| compound | space group | system | functional | remark | result | measured |
|---|---|---|---|---|---|---|
| BeLiAs | P4/nmm, #129 | +3% (100) biaxial strain | PBEsol | - | volume 15.0 Å³ per atom | unstrained BeLiAs (P4/nmm): volume 14.57 Å³/atom (diffraction) |
| MgYScPt2 | I-4m2 | - | HSE06 | without LO-TO splitting | highest zone-center phonon frequency 346 cm⁻¹ | - |
| CdNa₂Br₄ | Cmmm, #65 | - | r2SCAN+D4 | doubtful | hole mass (harmonic mean over directions) 2.138 m_e | - |
| Mn | Fm3̄m, #225 | - | LDA | - | bulk modulus 334 GPa | Mn (I-43m): bulk modulus 131 GPa (powder, X-ray diffraction in a diamond anvil cell to 42 GPa) |
| ZnTe | R3m | - | PBEsol | doubtful | static dielectric constant 11.2 | ZnTe (zincblende, F-43m): static permittivity 10.4 |
| AlZn₃ | C2/m, #12 | +1% (010) biaxial strain | r2SCAN | - | lowest optical phonon at the zone centre (negative if imaginary) 80.85 cm⁻¹ | - |
| NbOCl₂Br | C2/m, #12 | - | HSE06+D3(BJ) | doubtful | hole mass (harmonic mean over directions) 3.236 m_e | - |
| HfAg₂SeTe₂ | Cmc2₁, #36 | - | r2SCAN | - | volume 26.2 Å³ per atom | - |